| Crystal | Symmetry | experiment | Theory | Remark | Result |
|---|---|---|---|---|---|
| Y<sub>5</sub>As<sub>4</sub>Se | Immm | - | DFT-r2SCAN | - | 450 nm reflectance 35 %; 550 nm reflectance 33 %; 633 nm reflectance 31 %; 650 nm reflectance 31 % |
| Na2NiCrF7 | Imma | - | r2SCAN+U | - | effective electron mass in the b direction 5.5 m₀; electron effective mass along a 7.7 m₀; electron effective mass m<sub>e</sub>* along the c direction 10 m₀ |
| SrCa<sub>3</sub>Au | Cm | - | DFT-r2SCAN | - | B<sub>0</sub> 21 GPa |
| K<sub>2</sub>WO<sub>2</sub>(P<sub>2</sub>O<sub>7</sub>) | C2/c | volume 15.08 Å³/atom (diffraction) | DFT-r2SCAN | - | V/N 15.2 Å³/atom |
| La<sub>6</sub>As<sub>5</sub>P | C2/m | - | r2SCAN+rVV10 | - | bulk-to-shear modulus ratio 1.61; longitudinal wave velocity 4.76 km/s; shear wave velocity 2.77 km/s; average speed of sound 3.08 km/s; Debye characteristic temperature 298 K; glass limit of κ<sub>lat</sub> 0.61 W m⁻¹ K⁻¹ |
| Ca<sub>3</sub>Cu<sub>2</sub>Al<sub>2</sub> | Pbcm | - | DFT-r2SCAN | - | Cu 3d orbital occupancy per atom 9.8; occupied Cu 3d band center relative to the Fermi level -3.29 eV; Al 3p orbital occupancy per atom 3.3; occupied Al 3p band center relative to the Fermi level -1.77 eV |
| La<sub>3</sub>CuGa | P2<sub>1</sub>/m | - | DFT-r2SCAN | - | average atomic basin volume of lanthanum from Bader analysis 28.9 Å³; average atomic basin volume of copper from Bader analysis 25.0 Å³; average atomic basin volume of gallium from Bader analysis 29.2 Å³ |
| La2AuO4 | Cmce | - | DFT-r2SCAN | - | ⟨q<sub>Bader</sub>⟩(La) 2.12 e; ⟨q<sub>Bader</sub>⟩(Au) 0.71 e; ⟨q<sub>Bader</sub>⟩(O) -1.24 e |
| KAg<sub>2</sub>HfCl<sub>8</sub> | P-1 | - | r2SCAN+rVV10 | - | K 3p orbital occupancy per atom 6.0; occupied K 3p band center relative to the Fermi level -12.20 eV; Ag 4d orbital occupancy per atom 9.7; occupied Ag 4d band center relative to the Fermi level -2.43 eV; Hf 5d orbital occupancy per atom 2.4; Cl 3p orbital occupancy per atom 5.5 |
| VFeRuGe | F-43m | - | DFT-r2SCAN | metallic, and in good metals electrons carry most of the heat | bulk-to-shear modulus ratio 2.77; longitudinal wave velocity 5.88 km/s; shear wave velocity 2.90 km/s; average speed of sound 3.26 km/s; Debye characteristic temperature 414 K; glass limit of κ<sub>lat</sub> 1.2 W m⁻¹ K⁻¹ |
| Mg<sub>5</sub>In<sub>6</sub>Ga | Immm | - | DFT-r2SCAN | - | DOS at the Fermi level 0.36 per eV per atom |
| Sr<sub>4</sub>ScV<sub>3</sub>O<sub>12</sub> | I4/mmm | - | r2SCAN+U | - | depth of the opposite-spin VBM below the overall VBM 1.14 eV; E<sub>CBM</sub>(opposite spin) − E<sub>CBM</sub> 0.40 eV |
| Pb<sub>2</sub>SCl<sub>2</sub> | P-3m1 | - | DFT-HSE06 | - | theoretical electronic band gap 2.33 eV |
| CsBr<sub>2</sub>Cl<sub>6</sub> | C2/c | - | r2SCAN+rVV10 | - | theoretical direct gap E<sub>g</sub>^dir 0.67 eV |
| W<sub>2</sub>Ni<sub>3</sub>Ir<sub>4</sub> | C2/m | - | DFT-r2SCAN | - | imaginary part of the interband dielectric function at 0.5 eV 134; imaginary part of the interband dielectric function at 0.75 eV 66; imaginary part of the interband dielectric function at 1 eV 44; imaginary part of the interband dielectric function at 1.25 eV 37; imaginary part of the interband dielectric function at 1.5 eV 37; imaginary part of the interband dielectric function at 2 eV 32 |
| Ca<sub>3</sub>Sn<sub>2</sub>S<sub>7</sub> | Pbam | - | DFT-r2SCAN | - | NN Sn–S separation 2.39 Å; NN Ca–S separation 2.89 Å |
| Sr<sub>3</sub>Pd<sub>4</sub>Ge<sub>2</sub> | C2/m | - | DFT-r2SCAN | - | elastic stiffness C44 26.4 GPa; elastic stiffness C55 21.8 GPa; elastic stiffness C66 10.2 GPa; elastic stiffness C15 -6.2 GPa; elastic stiffness C25 -11.1 GPa; elastic stiffness C35 4.7 GPa |
| MnSn<sub>2</sub>F<sub>11</sub> | C2 | - | r2SCAN+U shifted to the HSE06 gap | - | refractive index n (λ → ∞) 1.55; clamped-ion dielectric permittivity ε(∞) 2.41; n at 589 nm 1.58; optical birefringence (λ → ∞) 0.060; birefringence (λ = 589 nm) 0.068; Abbe number (ν<sub>d</sub>) 27 |
| Y4GaN3 | P63/mmc | - | DFT-r2SCAN | - | ⟨q<sub>Bader</sub>⟩(Y) 1.83 e; ⟨q<sub>Bader</sub>⟩(Ga) -1.34 e; ⟨q<sub>Bader</sub>⟩(N) -1.99 e |
| C<sub>14</sub>H<sub>11</sub>IN<sub>2</sub>S | P-1 | - | r2SCAN + SOC | - | spin splitting ΔE<sub>VB</sub> 0.00 meV; spin-splitting parameter α of the valence band 0.00 eV Å; magnitude of the conduction-band spin splitting 0.00 meV; spin-splitting strength α in the conduction band 0.00 eV Å |
| Pu2Ti2O5Te2 | I4/mmm | - | r2SCAN+rVV10 | - | magnitude of the Pu spin magnetic moment with spin-orbit coupling 4.13 μ_B; magnitude of the Ti spin magnetic moment with spin-orbit coupling 0.20 μ_B; total spin mag. moment incl. SO coupling 9.78 μB per formula unit |
| Tb<sub>2</sub>O<sub>2</sub>S | P-3m1 | - | DFT-r2SCAN | - | m*<sub>DOS</sub> (electrons) 1.0 m₀; N<sub>c</sub> at 300 K 2.7e+19 per cm³; CB1–CB2 separation 2.21 eV; effective mass of a hole (m*<sub>h</sub>) 1.1 m₀; hole DOS mass m<sub>dh</sub> 2.8 m₀; N<sub>v</sub> at 300 K 1.2e+20 per cm³ |
| RbNaAu<sub>2</sub>Se<sub>2</sub> | Amm2 | - | r2SCAN+rVV10 | - | electron effective mass along a 0.22 m₀; effective electron mass in the b direction 0.62 m₀; electron effective mass m<sub>e</sub>* along the c direction 0.75 m₀ |
| V<sub>5</sub>MnFe<sub>6</sub> | Cmmm | - | DFT-r2SCAN | - | DOS at the Fermi level 0.70 per eV per atom |